Calculated properties

| Compound | Symmetry | System | Method | Remark | Result | lab value |
|---|---|---|---|---|---|---|
| wurtzite ZnS | P63mc | - | PBE | - | static εr 9 | ZnS (zincblende, F-43m): static permittivity 8.1 |
| AlGa₅P₆ | No. 21 | +2.4% equibiaxial strain in (001) | HSE06@PBE | - | theoretical smallest direct gap 1.998 eV | - |
| Pb₃Se₄Sn | No. 123 | - | GFN1-xTB (tight binding) | - | bulk modulus 98 GPa | - |
| AsBiNa₆ | No. 187 | - | HSEsol | - | theoretical smallest direct gap 0.266 eV | - |
| O₅Ta₂ | No. 65 | Cmmm starting structure | r2SCAN | - | static εr 287 | O5Ta2 (phase not stated): static permittivity 26 |
| Li2CoCl4 | Cmmm | -4.5% biaxial strain in the (001) plane, other dimensions held | PBE | - | maximum site-projected spin moment 2.502 μB; ΔE vs. the undeformed cell 16.97 meV/atom; direction-averaged in-plane stress σip (positive for tension) -3.310 GPa | Li2CoCl4 (Cmmm): ordered moment 2.19 μB (for Co, in a crystal that orders only below 7 K, at 3.5 K, by neutron diffraction, on a powder) |
| AsNbO4 | Pna21 | +1.6% uniaxial strain along [001] | PBEsol | - | average volume per atom 13 Å3/atom | - |
| SrSi2 | P-3m1 | - | PBE | - | average volume per atom 24 Å3/atom | SrSi2 (P4332): volume 23.04 Å³/atom (diffraction) |
| C₄Ga₃Ru | No. 71 | - | r2SCAN | - | electronic density of states near the Fermi level (within about 0.2 eV) 0.167 states/eV per atom | - |
| ordered Na₀.₅Li₀.₅TaO₃ | No. 65 | - | MACE-MPA-0 (machine-learned potential) | without LO-TO splitting | maximum zone-center phonon frequency (no LO-TO splitting) 896 cm^-1 | - |
| ClHLi₂O | No. 62 | - | PBE0 | - | theoretical band gap Eg 7.7 eV | - |
| Pt3Cd3SnSb | Pmm2 | - | r2SCAN | doubtful: it includes the strain energy of another functional's geometry | E_f -0.2 eV per atom | - |